First-principles data

PBEsol0 run on Ti2HfSiO8 (space group Cmm2, no. 35) finished: calculated electronic band gap = 4.11 eV
DFT-HSE06 run on K2AcLaSe4 (space group P2/m) finished: calculated electronic band gap = 3.17 eV
DFT-HSE06 run on AgSF6 (space group Fm-3m, no. 225) finished: calculated electronic band gap = 0.00 eV
DFT-HSE06 run on AgTi (space group P-3m1, no. 164), superlattice with 4/4 periodicity finished: calculated electronic band gap = 0.00 eV
r2SCAN+SOC run on InTaMg2 (space group P4/mmm, no. 123) finished: calculated electronic band gap = 0.00 eV
DFT-HSE06 run on Mg7Sb (space group P-6m2) finished: calculated electronic band gap = 0.00 eV
vdW-DF2 run on Pt3LaP (space group P4mm, no. 99) finished: calculated electronic band gap = 0.00 eV; vs experiment: Pt3LaP (antiperovskite-based tetragonal, P4/nmm): band gap 0 eV (a metal, no gap)
HISS run on HgTe (space group F-43m, no. 216), P = 6 GPa finished: calculated electronic band gap = 0.58 eV; vs experiment: HgTe (F-43m) at ambient pressure: band gap 0 eV (a semimetal, at an unstated temperature)
DFT-PBEsol run on AgYTe2 (space group P3m1, no. 156) finished: calculated electronic band gap = 0.88 eV
DFT-PBEsol run on AlPOTe2Se (space group P1) finished: calculated electronic band gap = 0.68 eV
SCAN+rVV10 run on AuCsF6 (space group R-3m, no. 166), (0001)-plane biaxial strain: +0.5% finished: calculated electronic band gap = 2.95 eV
optB86b-vdW run on Sc2Te3 (space group R-3c, no. 167) finished: calculated electronic band gap = 0.25 eV
SOGGA run on BaRh3Al2 (space group P6/mmm) finished: calculated electronic band gap = 0.00 eV
B3LYP run on MgNa2Cl4 (space group Cmmm, no. 65) finished: calculated electronic band gap = 6.97 eV
DFT-HSE06 run on YHfNi (space group P4/nmm) finished: calculated electronic band gap = 0.00 eV
DFT-HSE06 run on AlGa2PAs2 (space group P3m1, no. 156), (0001)-plane biaxial strain: +1.5% finished: calculated electronic band gap = 1.83 eV
LDA+SOC run on SnPb4Te5 (space group C2/m, no. 12) (remark: doubtful: the gap is so narrow that the bands may be crossed or inverted) finished: calculated electronic band gap = 0.03 eV; vs experiment: Pb0.8Sn0.2Te (alloy, Fm-3m): band gap 0.21 eV (300 K, p-type, near-surface region, from extrapolation of capacitance curve, electrolyte capacitance-voltage)
DFT-PBEsol run on ordered HgIn0.5Al0.5I2 (space group P1, no. 1) finished: calculated electronic band gap = 1.55 eV
MS-B86bl run on BaMg2N2 (space group P-3m1), at 6 GPa finished: calculated electronic band gap = 1.19 eV
EV93 run on 1T-NiLi2O2 finished: calculated electronic band gap = 1.76 eV
DFT-HSE06 run on ordered In0.5Al0.25Ga0.25Se (space group Cm, no. 8) finished: calculated electronic band gap = 1.28 eV
DFT-HSE06 run on Sc4As3S (space group Cmmm), on the lattice of Sc4As3Se finished: calculated electronic band gap = 0.00 eV
rev-vdW-DF2 run on ScGaSe2Te (space group Imm2) finished: calculated electronic band gap = 0.00 eV
DFT-PBEsol run on LiInAs (space group P-3m1), on the lattice of LiInP (remark: doubtful: the gap is so narrow that the bands may be crossed or inverted) finished: calculated electronic band gap = 0.14 eV
DD-r2SCANH run on AuPS2 (space group Pm), +1% biaxial strain in the (100) plane finished: calculated electronic band gap = 1.72 eV
DFT-HSE06 run on L12 Fe3Ge, -3% [111] uniaxial strain finished: calculated electronic band gap = 0.00 eV
DFT-PBEsol run on InCdSbTe (space group R3m, no. 160) (remark: doubtful: the gap is so narrow that the bands may be crossed or inverted) finished: calculated electronic band gap = 0.07 eV
revTPSS run on MgCa4Te5 (space group Immm, no. 71) finished: calculated electronic band gap = 1.69 eV
DFT-r2SCAN run on In3Ga2AlP6 (space group C222), on the lattice of In3Ga2AlAs6 finished: calculated electronic band gap = 0.96 eV
DFT-r2SCAN run on CuNi2Ti (space group I-4m2, no. 119) finished: calculated electronic band gap = 0.00 eV
M08-HX run on Al5GaP6 (space group C222, no. 21) finished: calculated electronic band gap = 4.15 eV
DFT-HSE06 run on sinoite (Si2N2O), strained +3.38% in shear between [001] and [100] finished: calculated electronic band gap = 6.56 eV